Simulation summary

HSE06 gives monoclinic Ru2Si (100) in C2/m (19.4 Å film) a WF of 4.1 eV.
optB88-vdW predicts that the point defect H(i)^{0} in trigonal CsF6HgLi in P312 (27-atom cell) (remark: doubtful: the cells may differ in a second way, such as a distortion that only some of them made, so their differences needn't come from the stated change) has a near-Fermi-level density of states (DOS, window half-width ≈ 0.4 eV) of 0.402 states/eV per atom.
r²SCAN predicts that tetragonal Ba2Lu2O5 in P4/mmm has a lattice constant a of 4.307 Å and a lattice parameter c of 8.328 Å.
PBEsol predicts that orthorhombic BaZn2 (110) in Imma (6.3 Å film) has an average distance from each atom to its closest neighbor of 2.771 Å, a film thickness (nucleus to nucleus) of 4.888 Å and a shortest nearest-neighbor distance of 2.549 Å.
BLYP gives the point defect V(Ir)^{0} in rhombohedral Au3Ir3La8Rh in R-3m (30-atom cell) a near-Fermi-level density of states (DOS, window half-width ≈ 0.4 eV) of 0.731 states/eV per atom.
r²SCAN+SOC predicts that the (001) surface of BaIrP in Cmce (3.8 Å film) has an ionization energy of 4.4 eV.
HSE06 predicts that hexagonal Ir3Zr5 in P63/mcm has a near-Fermi-level density of states (DOS, window half-width ≈ 0.4 eV) of 0.693 states/eV per atom.
HSE06 gives the point defect V(Cs)^{0} in triclinic Cs2SnTe4Zn2 in P-1 (27-atom cell, from the pure elements) (remark: doubtful: it includes the strain energy of another functional's geometry) a defect formation energy of 2.3 eV.
HSE06 predicts that the point defect Al(Hg) (site 4 of 4) in orthorhombic Hg3Se2Te in Pmm2 (1 in 12) (remark: doubtful) has a substitutional energy of -0.9 eV.
PBEsol predicts that triclinic AlAs2BIn4P4 in P1 has an electron effective mass of 0.07 mₑ.
HSEsol predicts that orthorhombic GeSi5 in Pmn21 has a calculated band gap of 1.0 eV.
r²SCAN+SOC gives Sr3PdGa3 in P-1 a near-Fermi-level density of states (DOS, window half-width ≈ 0.4 eV) of 0.670 states/eV per atom.
PBEsol+SOC predicts that the (10-10) surface of Y3MnAl3Si2 in P-62m (5.9 Å film) (remark: not the ground state) has a near-Fermi-level density of states (DOS, window half-width ≈ 0.2 eV) of 0.749 states/eV per atom, a maximum site-projected spin moment of 2.537 Bohr magnetons and a maximum on-site orbital magnetic moment (absolute value) of 0.029 Bohr magnetons.
HSE06 predicts that the (001) surface of Ca3VN3 in Cmcm (5.0 Å film) has a calculated band gap of 1.6 eV.
HSE06 predicts that the point defect Sc(Ta) (site 3 of 3) in monoclinic MoTa5 in C2/m (1 in 20) has a substitutional energy of 0.8 eV.
r²SCAN gives the point defect Cd(Cu) in tetragonal AuCu2Pd5 in I4/mmm (25% Cd) a near-Fermi-level density of states (DOS, window half-width ≈ 0.4 eV) of 0.764 states/eV per atom.
r²SCAN+rVV10 predicts that a neutral Fe vacancy in MnFeBr4 in R-3m (24-atom cell) has a mean radial displacement of the defect's first coordination shell (positive outward) of 0.048 Å and a largest displacement magnitude among host-lattice atoms of 0.112 Å.
HSE06 predicts that tetragonal CuSn4Ti (101) in P4/mcc (8.4 Å film) (remark: doubtful: it includes the strain energy of another functional's geometry) has a specific surface energy of 0.6 J/m².
LDA predicts that scheelite-type barium molybdate (001) in I41/a (9.5 Å film) has an E_vac − E_CBM of 2.9 eV.
PBEsol gives the point defect V(Y)^{0} (site 2 of 2) in orthorhombic C3MoY3 in Cmcm (28-atom cell) a near-Fermi-level density of states (DOS, window half-width ≈ 0.4 eV) of 0.320 states/eV per atom.
HSE06+D3(BJ) gives NbTe2Se in Pm a calculated band gap of 0.0 eV.
rev-vdW-DF2 gives the point defect V(C)^{0} in hexagonal carbon (C) in P6/mmm (72-atom cell) (remark: doubtful) a total magnetization of the cell of 0.109 Bohr magnetons and a maximum site-projected spin moment of 0.024 Bohr magnetons.
LDA gives the point defect F(i)^{0} in triclinic AlFO4Se in P-1 (28-atom cell) a total magnetization of the cell of 1 Bohr magnetons and a maximum site-projected spin moment of 0.507 Bohr magnetons.
HSE06 gives the (10-10) face of rhombohedral cesium dibromoiodide (CsIBr2) in R-3m (7.4 Å film) an average distance from each atom to its closest neighbor of 2.940 Å, a film thickness (nucleus to nucleus) of 6.052 Å and a shortest nearest-neighbor distance of 2.598 Å.
PBEsol gives Pb2SO4F2 in C2/c a volume of 14 Å³/atom. As measured, Pb2SO4F2 (C2/c) has a volume of 14.53 Å³/atom (diffraction).
LDA predicts that Hf3PdNiSi3 in Amm2 has a near-Fermi-level density of states (DOS, window half-width ≈ 0.4 eV) of 0.435 states/eV per atom.
HSE06 predicts that a neutral Cu vacancy (site 1 of 2) in Cu6InGa in P-6m2 (24-atom cell) has a near-Fermi-level density of states (DOS, window half-width ≈ 0.4 eV) of 0.263 states/eV per atom.
r²SCAN predicts that the point defect Ru(Al) in zinc aluminate spinel in Fd-3m (1 in 8) has a substitutional energy of 6.5 eV.
GW (G0W0@r²SCAN) predicts that the point defect Mg(Zn) in chalcopyrite-type zinc germanium phosphide (1 in 8) has a calculated maximum bandgap in the neighbourhood of the Fermi energy of 1.702 eV and a calculated E_LUMO − E_HOMO of 1.702 eV. Experimentally, undoped ZnGeP2 (chalcopyrite, I-42d) has a band gap of 2.1 eV.
HSEsol gives the point defect Zn(Si) in monoclinic AsS2Sc4Si in P2/m (1 in 4) a near-Fermi-level density of states (DOS, window half-width ≈ 0.4 eV) of 0.270 states/eV per atom.
PBEsol gives trigonal Au3CuPd2Sn6 in P-3m1 a volume of 21 Å³/atom.
PBEsol predicts that orthorhombic Ni2Ru2W in Fmm2 has a volume of 13 Å³/atom.